Computed values

- Sn3PbTe3Se (Amm2, no. 38): MACE-MPA-0 (machine-learned potential) volume 32.3 Å³/atom
- CaB2C2 (I4/mcm): PET-MAD-S 1.6 (machine-learned potential) volume 10.6 Å³/atom
- La-Sc-Rh-Zn compound LaSc2RhZn2 (I4mm, no. 107): DFT (r2SCAN) volume 20.5 Å³/atom
- stannite copper zinc tin sulfide: DFT (r2SCAN) volume 19.8 Å³/atom; vs measured: Cu2ZnSnS4 (I-4): volume = 20.02 Å³/atom (293 K, diffraction)
- 2H graphite (carbon), ε_[1-100] = +2%, uniaxial: r²SCAN+rVV10 volume 8.9 Å³/atom; vs measured: unstrained C (P63/mmc): volume = 8.82 Å³/atom (diffraction)
- Ba2TaSnO6 (P4/mmm), +0.75% uniaxial strain along [110]: TM volume 14.6 Å³/atom
- ordered InP0.25As0.5Sb0.25 (P-4m2, no. 115): DFT (r2SCAN) volume 29.3 Å³/atom
- Cs2NaInBr4 (cesium sodium indium bromide) (P2/m, no. 10): DFT (r2SCAN) volume 39.5 Å³/atom
- FrAgCu2TeSe (Cm), 1 + 1 superlattice: DFT (PBEsol) volume 33.0 Å³/atom
- YLu3S8 (P1): DFT (PBEsol) volume 21.2 Å³/atom
- Ti-W compound Ti4W5 (P-3m1, no. 164): EAM (force field) volume 16.6 Å³/atom
- ordered RhCd0.5Hg1.5 (Cmmm, no. 65): hybrid DFT (HSE06) volume 17.9 Å³/atom
- BaAgGaGe2 (barium silver gallium germanide) (I-4m2, no. 119): optPBE-vdW volume 23.9 Å³/atom
- Sr3Ca5As4 (C2): DFT (r2SCAN) volume 29.4 Å³/atom
- Al2InP3 (aluminum indium phosphide) (P6322, no. 182), (10-10) biaxial strain, ε = -1.2%: DFT (PBEsol) volume 17.4 Å³/atom
- ordered Sc0.5Al0.5N (P2/m, no. 10): DFT (PBEsol) volume 9.8 Å³/atom
- chalcopyrite TlAgSe2: DFT (r2SCAN) volume 29.3 Å³/atom; vs measured: TlAgSe2 (P-31m): volume = 28.01 Å³/atom (diffraction)
- W-Mo-Ru-Ni compound WMoRuNi (Pmm2, no. 25): hybrid DFT (HSE06) volume 13.7 Å³/atom
- BaTaN2 (barium tantalum nitride) (R-3m, no. 166): HISS volume 14.2 Å³/atom
- CaOF (C2/m, no. 12): optB88-vdW volume 13.3 Å³/atom
- LaLuSe3 (lanthanum lutetium selenide) (Pnma, no. 62): DFT (r2SCAN) volume 27.5 Å³/atom
- VWIrNi (Pmmm): vdW-DF-cx volume 13.3 Å³/atom
- Ga2Al3N5 (R3m): DFT (r2SCAN) volume 10.8 Å³/atom
- Nb2MoAl (P42/mmc): DFT (LDA) volume 15.9 Å³/atom
- Ba3Hf2PbO9 (barium hafnium lead oxide) (P-3m1, no. 164): SevenNet-0 (machine-learned potential) volume 15.3 Å³/atom
- Ca2PbSnO6 (calcium lead tin oxide) (P21/c, no. 14): r²SCANh volume 12.9 Å³/atom
- SnSi4O9 (C2, no. 5): hybrid DFT (HSE06) volume 11.2 Å³/atom
- GeBiTe3 (R-3, no. 148), ε_[1-100] = +4.5%, uniaxial: r²SCAN+D3(BJ) volume 34.4 Å³/atom
- ZnPb3Se2Te2 (R-3m, no. 166): DFT (r2SCAN) volume 29.1 Å³/atom
- La-Zn-Ga compound La2ZnGa (P4/mmm, no. 123): WC volume 25.5 Å³/atom
- NaCsTe (sodium cesium telluride) (F-43m, no. 216): DFT (r2SCAN) volume 48.7 Å³/atom
- Ta-Pd compound Ta2Pd (I4/mcm, no. 140): PET-MAD-S 1.6 (machine-learned potential) volume 17.3 Å³/atom